Task: estimate the GGA-PBEsol result for vanadium at the Ta position in a sheet of TaW<sub>2</sub>S<sub>4</sub>Se<sub>2</sub> (1/5 substitution).
Answer: cell parameter a 3.238 angstrom, lattice parameter b 16.85 angstrom, thickness excluding van der Waals radii 3.288 angstrom, avg. dopant–NN distance (6 neighbors) 2.417 angstrom and per-atom area change ΔA/A<sub>0</sub> -0.678 %

Task: estimate the r2SCAN+rVV10 result for a nanosheet of hexagonal Ni<sub>3</sub>GaTe<sub>2</sub> [P6<sub>3</sub>/mmc, #194] (2-layer).
Answer: electron work function 4.41 eV

Task: estimate the r2SCAN+rVV10 result for monoclinic NbVMo<sub>3</sub> [C2/c, #15].
Answer: density of states within about 0.4 eV of the Fermi energy 0.595 states/eV per atom

Task: estimate the HSE06+D3 result for a nanosheet of monoclinic HgPtCl<sub>6</sub> [C2/m, #12] (3-layer).
Answer: calculated E<sub>g</sub>^dir 2.534 eV

Q: What does r2SCAN+SOC give for La substituting for Sc in ScHfPd6 [P63/mmc] (1 in 4)?
A: The density of states within about 0.4 eV of the Fermi energy is 0.360 states/eV per atom.

Q: What does DD-r2SCANH give for N<sub>i</sub><sup>×</sup> in monoclinic ScInN<sub>2</sub> [C2/c, #15] (32-atom supercell) (remark: doubtful)?
A: The calculated largest energy gap near the Fermi level is 1.074 eV.

Q: What does r2SCAN+SOC give for Sn<sub>Bi</sub> (9-fold site) in tetragonal Ba<sub>7</sub>Bi<sub>3</sub>O<sub>2</sub> [I4/mmm, #139] (1/6 substitution) (remark: doubtful: it includes the strain energy of another functional's geometry)?
A: The substitution energy is 0.42 eV.

Q: What does HSE give for Ta<sub>Cu</sub> in chalcopyrite CuBS<sub>2</sub> (1/8 substitution) (remark: doubtful: it includes the strain energy of another functional's geometry)?
A: The substitution energy is 3.95 eV.

Task: estimate the r²SCAN result for V<sub>Sr</sub><sup>×</sup> in tetragonal SrRhAuGa<sub>2</sub> [P4/nmm, #129] (30-atom supercell).
Answer: density of states within about 0.4 eV of the Fermi energy 0.393 states/eV per atom

Task: estimate the r²SCAN result for O<sub>i</sub><sup>×</sup> in tetragonal Ca<sub>2</sub>Cu<sub>3</sub>AlGe<sub>4</sub> [P-4m2, #115] (30-atom supercell).
Answer: largest displacement magnitude among host-lattice atoms 0.341 angstrom

Task: estimate the optB86b-vdW result for rhombohedral Y<sub>2</sub>Sc<sub>4</sub>AlN<sub>7</sub> [R-3m, #166].
Answer: calculated energy gap between occupied and unoccupied states 0.069 eV

Q: What does r2SCAN+rVV10 give for Fe<sub>Cr</sub> in tetragonal V<sub>3</sub>Cr<sub>2</sub> [I4/mmm, #139] (1/10 substitution)?
A: The substitution energy is -0.60 eV.

Task: estimate the r²SCAN result for inverse trirutile WV<sub>2</sub>O<sub>6</sub>.
Answer: cell parameter a 4.621 angstrom and c-axis length 8.867 angstrom
Experimentally, it has a = 4.633 Å (295 K, powder X-ray diffraction).

Task: estimate the vdW-DF-C09 result for tetragonal MgCu<sub>2</sub>SnSe<sub>4</sub> [P-42m, #111].
Answer: E<sub>form</sub> -0.43 eV per atom

Q: What does HSE give for Y4ZnN3 [P63/mmc]?
A: The density of states within about 0.4 eV of the Fermi energy is 0.319 states/eV per atom.

Task: estimate the LAK result for a neutral Ta vacancy (site 2 of 2) in ZrTa3C4 [R-3m] (32-atom cell).
Answer: density of states within about 0.4 eV of the Fermi energy 0.223 states/eV per atom

Q: What does PET-OMAD-S (machine-learned potential) give for a tetragonal In<sub>3</sub>Ga<sub>2</sub>Te<sub>5</sub>(110) slab [I4/mmm, #139] (12.1 Å thick)?
A: The E<sub>surf</sub> is 0.17 J m⁻².

Q: What does GGA-PBEsol give for monoclinic Au<sub>4</sub>Cu<sub>5</sub>Zn [C2/m, #12] (remark: without LO-TO splitting)?
A: The highest phonon wavenumber at q = 0 (without LO–TO splitting) is 206 1/cm.

Task: estimate the TM result for a tetragonal BaAg<sub>2</sub>Zn<sub>2</sub>(100) slab [I4/mmm, #139] (9.4 Å thick).
Answer: calculated VBM–CBM gap 0.00 eV

Task: estimate the HSE06+D3(BJ) result for As<sub>Te</sub> (site 1 of 7) in triclinic Bi<sub>3</sub>Sb<sub>3</sub>S<sub>2</sub>Te<sub>7</sub> [P1, #1] (1/14 substitution) (remark: doubtful: it includes the strain energy of another functional's geometry).
Answer: substitution energy 1.15 eV

Task: estimate the r²SCAN result for rhombohedral Hf<sub>4</sub>MoC<sub>3</sub>N<sub>2</sub> [R-3m, #166].
Answer: cell parameter a 3.219 angstrom and c-axis length 39.10 angstrom

Task: estimate the r2SCAN+D3(BJ) result for a nanosheet of rhombohedral CrS<sub>2</sub> [R3m, #160] (4-layer) (remark: doubtful).
Answer: ionisation energy 5.72 eV

Q: What does HSE give for an orthorhombic Zr<sub>2</sub>AlSi<sub>2</sub>(100) slab [Immm, #71] (3.9 Å thick)?
A: The density of states within about 0.2 eV of the Fermi energy is 0.625 states/eV per atom.

Task: estimate the DFT-LDA result for V<sub>Ga</sub><sup>×</sup> (site 2 of 2) in rhombohedral In<sub>2</sub>Ga<sub>2</sub>Al<sub>3</sub>P<sub>7</sub> [R3m, #160] (42-atom supercell) (remark: doubtful: the moment doesn't fit the electron count, so bands are partly filled on this k-mesh).
Answer: total spin magnetic moment of the cell 2.109 μ_B and maximum local spin moment 0.508 μ_B